DFT results

AgF4Tm (space group Pmn21, orthorhombic) by HSE06 (remark: 4f levels left out) -> calculated E_gap 4.3 eV
tantalum(IV) bromide (TaBr4) (space group C2/m, monoclinic) by DD-r²SCANH with spin-orbit coupling -> calculated E_gap 2.5 eV
CuAu-ordered copper aluminium disulphide by HSE06 -> calculated E_gap 2.8 eV [measured: CuAlS2 (I-42d): band gap 3.5 eV (optical absorption and thermoreflectance)]
CaF5NaV (space group Pmc21, orthorhombic) by r²SCAN+U -> calculated E_gap 3.3 eV
Na2NbO6Sb (space group R3, rhombohedral) by HSE06 -> calculated E_gap 4.5 eV
cubic perovskite potassium cadmium trifluoride by r2SCAN -> calculated E_gap 3.8 eV
CeRhAs (space group P63mc) by r2SCAN -> calculated E_gap 0.1 eV
Ca4N5 (space group Pbam, orthorhombic) by PBE -> calculated E_gap 0.0 eV
CsMgSeTe2Y (space group Cmcm, orthorhombic) by HSE06 -> calculated E_gap 2.5 eV
potassium monofluorocarbonate (KCO2F) (space group Pna21, orthorhombic) by PBE0 -> calculated E_gap 7.9 eV
NaAlS2 (space group R-3m) by DD-RSH-CAM -> calculated E_gap 4.2 eV
aluminium diboride (AlB2) (space group R3m, rhombohedral) by PBE -> calculated E_gap 0.0 eV
beryllium difluoride (BeF2) (space group I-42d, tetragonal) by HSE06 -> calculated E_gap 10.4 eV
KNaPdS2 (space group Pmmn, orthorhombic) by HSE06 -> calculated E_gap 2.0 eV
lithium orthogermanate (Li4GeO4) (space group Cmcm, orthorhombic) by HSE06 -> calculated E_gap 6.2 eV
MnFeCoRh (space group F-43m) by r2SCAN -> calculated E_gap 0.0 eV